Computed values

1. BiF3 [Fm-3m]: PBE cell volume per atom 12 Å³/atom [measured: volume = 12.10 Å³/atom (295 K, diffraction)]